Sb replacing vanadium (next to 3 S and 3 Se) in V<sub>2</sub>Pt<sub>2</sub>S<sub>3</sub>Se<sub>5</sub> in P1, No. 1 (1 of 4 replaced) was studied in HSE06, where its calculated widest gap near the Fermi level equals 0.500 eV, its calculated gap between filled and empty levels equals 0.500 eV, its net spin moment of the cell equals 4 μB and its largest spin moment on one atom equals 1.860 μB.
As measured, SrGd2O4 (Pnma) has an ordered moment of 6.8 μB (for Gd, 1.6 K, powder neutron diffraction). SrGd<sub>2</sub>O<sub>4</sub> in Fd-3m, No. 227 was studied in LC-ωPBE, where its calculated widest gap near the Fermi level equals 10.08 eV, its calculated gap between filled and empty levels equals 10.08 eV and its largest spin moment on one atom equals 6.907 μB.
Measurements on undoped Ag2GeS3 (Cmc21) find a band gap of 1.98 eV (optical absorption edge). Pb replacing Ag in Ag<sub>2</sub>GeS<sub>3</sub> in Cm, No. 8 (1 of 12 replaced) was studied in HSE06 (remark: doubtful: a missing or small moment may come from starting with too little spin, or none), where its calculated widest gap near the Fermi level equals 1.034 eV and its calculated gap between filled and empty levels equals 0.000 eV.
Within HSE06, C substituting for N in PNO in P32 (11.1% C) is found to have a calculated widest gap near the Fermi level of 3.692 eV, a calculated gap between filled and empty levels of 2.246 eV, a net spin moment of the cell of 1 μB and a largest spin moment on one atom of 0.420 μB.
Within HSE06, ReSTe in F-43m, No. 216 is found to have a calculated widest gap near the Fermi level of 0.546 eV and a calculated gap between filled and empty levels of 0.546 eV.
Sn replacing Ga in InGa<sub>4</sub>P<sub>5</sub> in I-4, No. 82 (1 of 12 replaced) was studied in HSE06, where its calculated widest gap near the Fermi level equals 1.979 eV and its calculated gap between filled and empty levels equals 0.000 eV.
CdI2-type SiS<sub>2</sub> was studied in HSE12, where its calculated widest gap near the Fermi level equals 2.514 eV and its calculated gap between filled and empty levels equals 2.514 eV.
Experiment gives undoped TeO3 (VF3-type rhombohedral (phase I, beta-TeO3), R-3c) a band gap of 3.25 eV (powder). Within r2SCAN, In replacing Te in beta-TeO<sub>3</sub> (1 of 8 replaced) is found to have a calculated widest gap near the Fermi level of 1.512 eV and a calculated gap between filled and empty levels of 0.000 eV.
N replacing O in CsRbSn<sub>2</sub>O<sub>3</sub> in R-3m, No. 166 (1 of 12 replaced) was studied in CAM-B3LYP (remark: doubtful), where its calculated widest gap near the Fermi level equals 3.271 eV.
Within GW (G0W0@r2SCAN), Li3NbO4 in I-43m is found to have a calculated widest gap near the Fermi level of 6.179 eV and a calculated gap between filled and empty levels of 6.179 eV.
As measured, undoped Zn3Ta2O8 (C2/c) has a band gap of 4.5 eV (powder, UV-Vis diffuse reflectance). Sb replacing Zn (site 2 of 2) in Zn<sub>3</sub>Ta<sub>2</sub>O<sub>8</sub> in C2/c, No. 15 (1 of 6 replaced) was studied in HSE06, where its calculated widest gap near the Fermi level equals 2.180 eV, its calculated gap between filled and empty levels equals 1.563 eV, its net spin moment of the cell equals 1 μB and its largest spin moment on one atom equals 0.158 μB.
Within r2SCAN0, As substituting for N (next to 3 Ga and 1 In) in In4Ga3AlN8 in Cmm2 (1 in 16) is found to have a calculated widest gap near the Fermi level of 1.638 eV and a calculated gap between filled and empty levels of 1.638 eV.